Computed values

Compound  Symmetry  System  Method  Remark  Result  measured
eta-AuSn$_{4}$ (001)  Ccce, No. 68  13.3 Å film  DFT (PBEsol)  doubtful: it includes the strain energy of another functional's geometry  surface energy σ 0.70 J m⁻²  -
ScAlO$_{3}$  C2/m, No. 12  -  DFT (PBE)  -  formation enthalpy -3.25 eV/atom  -
CdSb$_{4}$ (010)  P2$_{1}$/c, No. 14  12.1 Å film  DFT (PBE)  -  surface energy σ 0.31 J m⁻²  -
YScN$_{2}$  P4/nmm, No. 129  -  PET-MAD-S 1.6+D3(BJ) (machine-learned potential)  without LO-TO splitting  highest optical phonon frequency at Γ 623 cm-1  -
AgInI$_{4}$  P2/m, No. 10  2D form, 1 layer  HSE06@PBE  -  computed minimum direct energy gap 1.865 eV  -
c-HfO$_{2}$  -  -  DFT (r2SCAN)  -  computed band gap 4.36 eV  HfO2 (phase not stated): band gap 5.8 eV (approximate value)
TaWS4  P-6m2  neutral W vacancy, 24-atom cell, from the pure elements  SCAN  doubtful: it includes the strain energy of another functional's geometry  ΔE$_{f}$ 6.12 eV  -
LaY3O6  P3m1  Zr substituting for Y (site 1 of 3), 1 in 12  r²SCAN+D3(BJ)-ATM  -  maximum spin magnetic moment on a single atom 0.154 μB  -
Mg$_{3}$NiC$_{4}$ (010)  Immm, No. 71  8.6 Å film  DFT (PBEsol)  -  mean nearest-neighbour (NN) spacing 1.708 angstrom; slab thickness d between the centres of the outermost atoms 7.881 angstrom; minimum nearest-neighbour distance 1.283 angstrom  -
AlNbCo6  P4/mmm  neutral Al vacancy, 32-atom cell  BLYP  -  density of states N(E) averaged over approximately E$_{F}$ ± 0.4 eV 1.219 states/eV per atom; electron spin polarization in an energy window around E$_{F}$ -48.14 %; net spin magnetization integrated over the cell 22.09 μB; maximum spin magnetic moment on a single atom 1.427 μB  -
BaGeF$_{6}$ (11$\bar{2}$0)  R$\bar{3}$m, No. 166  11.2 Å film  DFT (PBE)  -  valence band maximum below the vacuum level 8.98 eV  -
AuCu  -  (110) film, about 10 Å thick, with Ti for the outermost Au  DFT (PBE)  -  work function φ 3.97 eV  -
ordered Cd$_{0.5}$Zn$_{0.5}$Se$_{0.5}$Te$_{0.5}$  P3m1, No. 156  neutral Vac$_{\mathrm{Zn}}$, 36-atom cell, from the pure elements  DFT (PBEsol)  -  ΔE$_{f}$ 2.46 eV  -
ordered Mg$_{0.5}$Zn$_{0.5}$O  R$\bar{3}$m, No. 166  neutral Vac$_{\mathrm{O}}$, 28-atom cell  HSE06@PBE  -  computed widest band gap in the vicinity of the Fermi level 3.554 eV; computed ε(lowest unoccupied) − ε(highest occupied) 3.554 eV  Mg0.5Zn0.5O (alloy): band gap 4.5 eV (film)
brookite TiO2  Pbca  (010) surface, 13.9 Å film  DFT (PBE)  -  surface energy σ 0.82 J m⁻²  TiO2 (brookite, Pbca): mean surface energy 1 J/m² (calorimetry)
ilmenite NaBiO$_{3}$ (11$\bar{2}$0)  R$\bar{3}$, No. 148  11.2 Å film  SevenNet-0 (machine-learned potential)  -  surface energy σ 0.81 J m⁻²  -
Ni$_{2}$Cu$_{3}$Al$_{5}$ (110)  P4/mmm, No. 123  6.2 Å film  DFT (PBE)  -  surface energy σ 1.17 J m⁻²  -
rock salt SnSe  -  -  DFT (r2SCAN)  -  formation enthalpy -0.41 eV/atom  SnSe (Pnma): formation enthalpy -88.7 kJ/mol
Hf2Sn2S3Se5  Cm  -  r²SCAN+rVV10  -  electron effective mass m* 0.74 m_0  -
ordered Ta$_{0.5}$Nb$_{0.5}$WS$_{4}$  Cmm2, No. 35  -  DFT (r2SCAN)  -  density of states N(E) averaged over approximately E$_{F}$ ± 0.4 eV 0.374 states/eV per atom  -
KZn4AsO3  P-6m2  -  DFT (PBE)  -  formation enthalpy -0.94 eV/atom  -
LiMnAsO$_{4}$ (100)  I$\bar{4}$, No. 82  10.0 Å film  DFT (PBE)  -  valence band maximum below the vacuum level 6.04 eV  -
Bi$_{3}$SbTe$_{6}$  Cm, No. 8  2D form, 2 layers  HSE06+D3(BJ)  -  electron affinity χ 4.34 eV  -
Ti2N2O  Cmc21  -  DFT-LDA  -  computed minimum direct energy gap 2.069 eV  -
InAl$_{2}$BP$_{4}$ (11$\bar{2}$0)  P3m1, No. 156  9.4 Å film  PBEsol+D3  doubtful: it includes the strain energy of another functional's geometry  surface energy σ 0.58 J m⁻²  -
ordered In$_{0.5}$Ga$_{0.5}$Se  R3m, No. 160  -  PBE+D3(BJ)  -  formation enthalpy -0.49 eV/atom  -
MgO  -  -  PET-OMAD-S (machine-learned potential)  -  V/N 9.4 Å^3/atom  volume 9.34 Å³/atom (diffraction)
Ta$_{6}$NbRu$_{5}$Cu$_{2}$  Pm, No. 6  neutral Vac$_{\mathrm{Ru}}$ (site 1 of 5), 28-atom cell, from the pure elements  DFT (r2SCAN)  doubtful: it includes the strain energy of another functional's geometry  ΔE$_{f}$ 2.31 eV  -
Hf2ZrS2Se4  P3m1  -  PBE+D3(BJ)  -  formation enthalpy -1.45 eV/atom  -
InGa5Se4S2  Cm  sheet, 1 layer  HSE06@PBE  -  computed minimum direct energy gap 2.958 eV  -
ZrTiN2  R-3m  neutral N vacancy, 28-atom cell  DFT (PBE)  -  average displacement of first-nearest-neighbor atoms away from the defect site 0.087 angstrom; maximum change in position of a host atom 0.123 angstrom  -
argutite (GeO$_{2}$)  -  (100) surface, 9.0 Å film  LAK  -  valence band maximum below the vacuum level 8.99 eV  -